When Li3GdI6 [C2/m] is calculated with r²SCAN (remark: the magnetic order is undecided), the largest atomic moment is 7.00 μB, the magnetisation is 0.23 T and the lead of parallel spins over the best other order is 0.0 meV per magnetic atom.
We ran r2SCAN+rVV10 on half-Heusler YPdSb [F-43m] and found that its calculated band gap is 0.28 eV.
When Cr8Se13 [C2/m] is calculated with r²SCAN, the density is 5.40 g/cm³, the energy above competing phases is 50 meV/atom, the cohesive energy is 3.64 eV/atom and the states at Fermi level is 0.20 per eV per atom.
When GdSn2TaV8O28 [P-1] is calculated with r²SCAN, the volume is 16.7 Å³ per atom.
We ran r²SCAN on Sr2Ti6N9 [P-31m] and found that its calculated band gap is 0.00 eV.
When LiZn2AlS4 [Pc] is calculated with r²SCAN, the energy of formation is -1.22 eV per atom.
We ran G0W0 from r2SCAN (with r2SCAN's spin-orbit coupling added) on InGaO3 [Pna2_1] and found that its calculated least direct gap by G0W0 with spin-orbit coupling is 3.80 eV and its calculated excess of the least direct gap over the band gap by G0W0 with spin-orbit coupling is 0.00 eV.
We ran r2SCAN+rVV10 on Ca6N2Te3 [R-3c] and found that its volume is 24.6 Å³ per atom.
When Sr2Si3O8 [P-1] is calculated with HSE, the calculated least direct gap is 5.97 eV, the calculated band gap with spin-orbit coupling is 5.97 eV, the density is 2.62 g/cm³ and the energy above competing phases is 34 meV/atom.
When NaLiV2Mo2O12 [C2/m] is calculated with r2SCAN+rVV10, the energy of formation is -2.27 eV per atom.
We ran HSE on SrLaMgPN4 [I-4] and found that its volume is 14.1 Å³ per atom.
We ran r²SCAN on CrAu4Al [Pmmm] and found that its bulk modulus is 137 GPa.
We ran HSE on CaMn2As2 [P-3m1] and found that its calculated band gap is 0.99 eV.
When InAlAs2 [Pna21] is calculated with the study of doping limits (r2SCAN+rVV10, against HSE06's band edges), the p-type doping limit above the valence-band top is -0.60 eV and the n-type doping limit below the conduction-band bottom is -0.34 eV.
When GeO2 [C2/c] is calculated with r²SCAN, the volume is 13.4 Å³ per atom. In experiments on GeO2 (P42/mnm), the volume is 9.20 Å³/atom (diffraction).
When Ba6OSe2F6 [P-31m] is calculated with HSE, the calculated band gap is 4.33 eV.
When a (100)-oriented MgMo9Zn7Al18Ge surface [P1] is calculated with the study of adsorption in HSE06+D4 (starting from r2SCAN's structures), the adsorption energy of N by HSE06+D4 is -1.36 eV.
When KNaAgSbS4 [I-4] is calculated with HSE, the calculated least direct gap is 2.57 eV and the calculated band gap with spin-orbit coupling is 2.18 eV.
We ran r²SCAN on Ca6HfS8 [Fm-3m] and found that its energy of formation is -2.34 eV per atom.
We ran r²SCAN on a phosphorus substitutional on sulfur (PS) in BaCu2GeS4 [P3_121] and found that its room-temperature width of the acceptor's emission band is 0.26 eV.
We ran HSE on LaInS2 [R-3m] and found that its calculated band gap is 2.16 eV.
We ran r2SCAN+rVV10 on CsBiO3 [Fd-3m] and found that its calculated band gap is 0.00 eV.
We ran r²SCAN on Ca2GdTaO6 [P2_1] (elements: metals) and found that its energy of the cheapest swap of two unlike atoms is 0.26 eV.
When PbO (lead(II) oxide) [I4_1/a] is calculated with HSE, the calculated least direct gap is 3.54 eV, the density is 7.24 g/cm³ and the energy above competing phases is 36 meV/atom. When PbO (P4/nmm) is measured, the smallest direct gap is 2.84 eV (300 K, optical absorption). When PbO (phase not stated) is measured, the density is 9.53 g/cm³.
When LiTaIr2 [Fm-3m] is calculated with RPA on RPBE's orbitals, for r2SCAN's lowest face, the surface energy by the RPA is 3.02 J/m².
We ran r²SCAN on Hf2TaN3 [I4/mmm] and found that its net moment is 0.00 μB per atom.
When Zn4TeSeS2 [I-4] is calculated with r²SCAN, the density is 4.93 g/cm³, the energy above competing phases is 31 meV/atom and the cohesive energy is 2.89 eV/atom.
When FeGa [P4/mmm] is calculated with r²SCAN, the largest atomic moment is 2.61 μB, the magnetisation is 0.00 T, the size of the spin polarisation at Fermi level is 0.00 % and the lead of parallel spins over the best other order is -134 meV per magnetic atom.
We ran r²SCAN on Mg14CdZnO16 [P4/mmm] and found that its net moment is 0.00 μB per atom.
When Sc6TeO12 [R-3] is calculated with HSEsol, the energy of formation is -3.31 eV per atom.
We ran r²SCAN on V2S3 [P21/m] and found that its density is 3.81 g/cm³, its energy above competing phases is 18 meV/atom and its cohesive energy is 4.86 eV/atom. Measurements on V2S3 (phase not stated) find a density of 4.7 g/cm³ (288 to 298 K).
We ran r²SCAN on Lu2Si3O3N4 [P-421m] and found that its net moment is 0.00 μB per atom.